{"formula": "In₇P₆As", "sg": "Imm2, orthorhombic", "case": "uniaxial strain ∥ [001]: -0.5%", "xc": "PBE", "computed minimum direct energy gap [eV]": 0.242}
{"formula": "Ga₃PAsSb", "sg": "Imm2, orthorhombic", "case": "same cell size and shape as Al₃PAsSb", "xc": "r²SCAN+rVV10", "computed minimum direct energy gap [eV]": 0.639}
{"formula": "tetragonal PbTiO3", "sg": "P4mm", "case": "-1.2% biaxial strain in the (110) plane", "xc": "HSE06", "computed minimum direct energy gap [eV]": 3.894}
{"formula": "alpha-rhodium(III) oxide", "case": "ε_biax = +3% in the (0001) plane", "xc": "HSE06", "computed minimum direct energy gap [eV]": 2.463, "lab value": "unstrained Rh2O3 (III, Pbca): band gap = 1.2 eV"}
{"formula": "ordered Sn₀.₅Ge₀.₅S", "sg": "P4mm, tetragonal", "xc": "HSE06@PBE", "computed minimum direct energy gap [eV]": 0.770}
{"formula": "SiGe", "sg": "P-6m2", "xc": "PBE", "computed minimum direct energy gap [eV]": 0.448}
{"formula": "In3GaTeSe3", "sg": "P3m1", "case": "+2% uniaxial strain along [11-20]", "xc": "TASK", "computed minimum direct energy gap [eV]": 1.131}
{"formula": "CaLi₄B₂O₆", "sg": "Pnnm, orthorhombic", "case": "ε_biax = +1.5% in the (100) plane", "xc": "HSE06@PBE", "computed minimum direct energy gap [eV]": 6.362}
{"formula": "beta-TaNO", "sg": "P21/c", "case": "+1.6% biaxial strain in the (010) plane, other dimensions held", "xc": "LDA", "computed minimum direct energy gap [eV]": 2.134, "lab value": "unstrained TaNO (P21/c): smallest direct gap = 2.67 eV (powder, optical)"}
{"formula": "PbHgS2", "sg": "R3m", "xc": "LDA", "computed minimum direct energy gap [eV]": 0.738}
{"formula": "lead bromide", "sg": "R-3m, rhombohedral", "xc": "GW (G0W0@PBEsol)", "computed minimum direct energy gap [eV]": 3.642, "lab value": "PbBr2 (Pnma): band gap = 4.1 eV (8 K, two-photon excitation spectroscopy)"}
{"formula": "CdMg₃N₂I₂", "sg": "Cmm2, orthorhombic", "case": "uniaxial strain ∥ [010]: +1.6%", "xc": "r2SCAN", "computed minimum direct energy gap [eV]": 1.353}
{"formula": "W2SeTe3", "sg": "P3m1", "case": "-2.4% biaxial strain in the (0001) plane, other dimensions held", "xc": "r2SCAN", "computed minimum direct energy gap [eV]": 1.174}
{"formula": "boron subphosphide", "sg": "R-3m, rhombohedral", "xc": "GLLB-SC", "computed minimum direct energy gap [eV]": 3.824}
{"formula": "SnPtS₄ (tin platinum sulfide)", "sg": "C2/m, monoclinic", "case": "ε_biax = +1% in the (100) plane", "xc": "PBE0@PBE", "computed minimum direct energy gap [eV]": 2.546}
{"formula": "magnesium orthosilicate", "sg": "I4/mmm, tetragonal", "case": "at 5 GPa", "xc": "GLLB-SC", "computed minimum direct energy gap [eV]": 7.886, "lab value": "Mg2SiO4 (forsterite, Pnma) at ambient pressure: band gap = 8.7 eV (300 K, normal-incidence specular reflectance)"}
{"formula": "scandium chloride", "sg": "P6₃/m, hexagonal", "xc": "HSE03", "computed minimum direct energy gap [eV]": 4.340}
{"formula": "GeTiO₃", "sg": "R-3, rhombohedral", "case": "-3% equibiaxial strain in (0001), other strain components zero", "xc": "HSEsol", "computed minimum direct energy gap [eV]": 2.396}
{"formula": "high quartz (silica)", "xc": "HSE06@PBE", "computed minimum direct energy gap [eV]": 7.639, "lab value": "SiO2 (P42/mnm): optical gap = 8.75 eV (single crystal, 290 K, optical absorption threshold)"}
{"formula": "PbSnSSe", "sg": "Amm2", "case": "-2% uniaxial strain along [100]", "xc": "r²SCAN+rVV10", "computed minimum direct energy gap [eV]": 0.947}
{"formula": "zinc tungstate", "sg": "P2/c, monoclinic", "case": "ε = +1.5% along [100], all other strain components zero", "xc": "HSE06@PBE", "computed minimum direct energy gap [eV]": 4.790}
{"formula": "Sr2HfSnO6", "sg": "P4/m", "xc": "HSE06@PBE", "computed minimum direct energy gap [eV]": 5.737}
{"formula": "Zr₃Si₅C₈", "sg": "P3m1, trigonal", "case": "uniaxial strain ∥ [0001]: +2%", "xc": "HSE06", "computed minimum direct energy gap [eV]": 1.485}
{"formula": "CdInAlO₄ (cadmium indium aluminum oxide)", "sg": "R3m, rhombohedral", "case": "uniaxial strain ∥ [0001]: +1%", "xc": "PBE+D3", "computed minimum direct energy gap [eV]": 0.971}
{"formula": "PbFCl-type BaFCl", "xc": "HSE06@PBE", "computed minimum direct energy gap [eV]": 6.869}
{"formula": "In₂MgGeO₆", "sg": "P-6m2, hexagonal", "xc": "HSE06@PBE", "computed minimum direct energy gap [eV]": 1.893}
{"formula": "In3GaTe2Se2", "sg": "P3m1", "case": "+3% biaxial strain in the (0001) plane", "xc": "B3LYP", "remark": "doubtful: the step to a band edge, which was taken from another method's bands, may not hold here", "computed minimum direct energy gap [eV]": 0.167}
{"formula": "In₆TeSe₂S₃", "sg": "Cm, monoclinic", "case": "ε = -3.6% along [100], all other strain components zero", "xc": "HSE06@PBE", "computed minimum direct energy gap [eV]": 1.269}
{"formula": "Ba₃ZrHf₂O₉ (barium zirconium hafnium oxide)", "sg": "P4/mmm, tetragonal", "case": "uniaxial strain ∥ [001]: -1.5%", "xc": "HSE06@PBE", "computed minimum direct energy gap [eV]": 5.349}
{"formula": "LiTaO3", "sg": "R-3c", "case": "+2% uniaxial strain along [0001], other dimensions held", "xc": "r2SCAN", "computed minimum direct energy gap [eV]": 3.817, "lab value": "unstrained LiTaO3 (R3c): smallest direct gap = 4.9 eV (298 K)"}
{"formula": "SnZnSe₂ (tin zinc selenide)", "sg": "R-3m, rhombohedral", "xc": "AM05", "computed minimum direct energy gap [eV]": 0.273}
{"formula": "In₂GaAlO₆ (indium gallium aluminum oxide)", "sg": "R3, rhombohedral", "xc": "PBE", "computed minimum direct energy gap [eV]": 1.973}